Simulation summary

compound	space group	case	method	remark	result	expt.
Sn2Ag3Au4(100) surface	C2/m, #12	13.1 Å slab	LDA	-	work function φ 4.55 eV	-
Ir2AuZn3	P4/mmm	Mg substituting for Zn (next to 4 Au, 4 Ir and 6 Zn), 1 in 12	PBEsol	-	DOS within ~0.4 eV of E_F 0.374 states/eV per atom	-
α-TeO2(101) surface	P4_12_12, #92	8.1 Å slab	HSE06	-	calculated lowest direct bandgap 3.436 eV	bulk TeO2 (alpha-TeO2 (paratellurite), P41212): smallest direct gap 3.79 eV (powder, diffuse reflectance spectroscopy)
Al2PdPt2MnTi2	P-4m2, #115	neutral Pt_Pd, 32-site supercell, all Δμ = 0 relative to the elemental phases	PET-OMAD-S (machine-learned potential)	-	formation energy E_f -0.33 eV	-
LaNiGeN	P4/nmm	-	LDA	-	DOS within ~0.4 eV of E_F 0.451 states/eV per atom	-
Cu4Sr4SOSe2F4	I4mm, #107	-	AM05	doubtful: it includes the strain energy of another functional's geometry	formation energy referenced to the P4mm phases of Sr2Cu2SSeF2 and Sr2Cu2OSeF2 1.389 meV/atom	-
CsCl-type AlCo	-	-	r2SCAN	-	DOS within ~0.4 eV of E_F 0.444 states/eV per atom	-
Zn2Fe2OTe3	P222_1, #17	neutral V_Fe, calculated in a cell of 32 atoms	PBEsol	-	average outward displacement of the defect's nearest neighbors -0.200 Å; maximum change in position of a host atom 0.340 Å	-
V3Mo3Si2	R32	(10-10) surface, 3.9 Å film	PBEsol	-	calculated bandgap 0.00 eV	-
Sr2Cu	I4/mcm	(101) surface, 12.9 Å film	PBEsol	-	surface energy σ 0.41 J/m2	-
CaSb15Te12	R3m, #160	-	r2SCAN	-	calculated HOMO-LUMO energy gap ΔE_HL 0.000 eV	-
InNiRhMg(110) surface	F-43m, #216	8.8 Å slab	vdW-DF3-opt1	-	calculated bandgap 0.00 eV	-
V2HfCaO8	I-4m2, #119	-	PET-OMAD-S (machine-learned potential)	-	lowest zone-centre optic mode frequency (negative when imaginary) 89.46 cm⁻¹	-
ZnRhRuTi	P4mm, #99	neutral Zn_Ru, calculated in a cell of 32 atoms	HSE06	-	DOS within ~0.4 eV of E_F 0.300 states/eV per atom	-
CaMg5Cu2	Immm	(100) surface, 10.2 Å film	PBEsol	-	calculated bandgap 0.00 eV	-
RuV8	I4/mmm, #139	Nb_V (next to 2 Ru and 6 V), 1/24 substitution	r2SCAN	-	substitution energy E_sub 0.35 eV	-
AgCu6	I4/mmm	In substituting for Ag, 1 in 5	PBEsol	-	DOS within ~0.4 eV of E_F 0.298 states/eV per atom	-
KNa2VSe4	I-42m	(100) surface, 11.2 Å film	r2SCAN	-	surface energy σ 0.23 J/m2	-
CuPt-ordered GaInSb2	-	neutral Sb_i, 28-site supercell, all Δμ = 0 relative to the elemental phases	r2SCAN	-	formation energy E_f 2.61 eV	-
Al4Ti2Y	I4/mmm, #139	neutral N_i, 28-site supercell, all Δμ = 0 relative to the elemental phases	LDA	doubtful: it includes the strain energy of another functional's geometry	formation energy E_f -2.76 eV	-
PdV2S2Se4	C2/m	sheet, 1 layer	r2SCAN+rVV10	-	DOS within ~0.2 eV of E_F 0.232 states/eV per atom	-
CuPtLa2Mg4	Amm2, #38	-	PET-OMAD-S (machine-learned potential)	-	lowest zone-centre optic mode frequency (negative when imaginary) 65.81 cm⁻¹	-
Al2SnNi4Y	C2/m, #12	-	PBEsol	-	DOS within ~0.4 eV of E_F 0.637 states/eV per atom	-
SnInNi2Co2Sb2	Pmm2, #25	-	r2SCAN	-	calculated bandgap 0.00 eV	-
Pt3NiAl4	P4/mmm	Ag substituting for Pt (14-fold site), 1 in 12	r2SCAN+rVV10	-	substitution energy E_sub 1.54 eV	-
InCuRhZr	-	(110) surface slab, around 9 angstroms thick, outermost copper swapped out for cobalt	HSE06	-	DOS within ~0.2 eV of E_F 0.479 states/eV per atom	-
Al2SnI2Br4	P1	-	GW (G₀W₀@PBEsol)	-	calculated bandgap 3.72 eV	-
TiTe	P4/nmm, #129	neutral V_Te, Ti-rich environment, 32 atoms per supercell	r2SCAN+D3(BJ)	-	formation energy E_f 1.33 eV	-
AgAuCa6	I4/mmm, #139	-	HSE06	-	DOS within ~0.2 eV of E_F 0.779 states/eV per atom	-
GeC	P3m1	P substituting for C (site 4 of 5), 1 in 15	PBEsol	-	substitution energy E_sub 1.48 eV	-
AlGa5P6	P-4m2, #115	neutral Al_Ga (site 2 of 3), calculated in a cell of 48 atoms	r2SCAN	-	average outward displacement of the defect's nearest neighbors 0.002 Å; maximum change in position of a host atom 0.004 Å	-
TiAgZn6	P4/mmm	Au substituting for Zn (next to 2 Ag, 2 Ti and 8 Zn), 1 in 24	r2SCAN	-	DOS within ~0.4 eV of E_F 0.348 states/eV per atom	-